DFT results

formula	symmetry	functional	modulus of rigidity (Hill average) [GPa]	VRH Young's modulus [GPa]	E − E_ZB [meV per atom]	isotropic Poisson ratio (VRH)	observed
gallium phosphide	P-6m2, hexagonal	GFN1-xTB (tight binding)	21.17	57.97	498.8	0.369	GaP (F-43m): shear modulus 56.5 GPa, Poisson's ratio 0.244 (isotropic average of measured elastic constants); GaP (zincblende, F-43m): Young's modulus 142.9 GPa (isotropic polycrystal average)